Computed values

| crystal | symmetry | case | theory | remark | result | experiment |
|---|---|---|---|---|---|---|
| ordered Ga0.25Al0.75N | P3m1 | -0.8% [0001] uniaxial strain | PBEsol | - | volume 10.8 Å³ per atom | - |
| GaSb (gallium antimonide) | P4/mmm | P = 6 GPa | PET-OMAD-S (machine-learned potential) | - | volume 20.7 Å³ per atom | - |
| ScGaO3 | Pm-3m | - | revPBE | - | Poisson's ratio (Hill average) 0.401 | - |
| gamma-tellurium dioxide | - | - | GLLB-SC | - | calculated smallest direct gap 5.007 eV | TeO2 (alpha-TeO2 (paratellurite), P41212): smallest direct gap 3.79 eV (powder, diffuse reflectance spectroscopy) |
| LiAuSb | F-43m | +1.5% uniaxial strain along [110] | LDA | - | density 8.788 g/cm³; mean distance to the nearest neighbour 2.711 Å; shortest distance from Sb to its first shell of neighbours 2.709 Å; longest distance from Sb to its first shell of neighbours 2.719 Å; mean transverse strain -0.643 % | - |
| 2H-silicon carbide | P63mc | B4-type starting model | PW91 | doubtful: it includes the strain energy of another functional's geometry | energy relative to the Cm structure -625.3 meV/atom | - |
| cubic perovskite barium titanate | - | -2.4% [110] uniaxial strain | PBE | - | energy relative to the unstrained cell 6.775 meV/atom; uniaxial stress, positive in tension -6.882 GPa | - |
| InPO3 | R3m | - | rev-vdW-DF2 | - | bulk modulus 87 GPa | - |
| BAlSb2 | R3m | -0.5% (0001) biaxial strain | PBE | - | volume 23.9 Å³ per atom | - |
| BaPbZr2O6 | Pmm2 | -0.8% [001] uniaxial strain | PBEsol | doubtful | hole mass (harmonic mean over directions) 1.661 m_e | - |
| VN (vanadium nitride) | F-43m | - | PBEsol | - | volume 10.5 Å³ per atom | VN (Fm-3m): volume 8.82 Å³/atom (293 K, diffraction) |
| In6PAs5 | P3m1 | +1.2% (0001) biaxial strain | PET-OMAD-S (machine-learned potential) | without LO-TO splitting | top optical phonon 307 cm⁻¹ | - |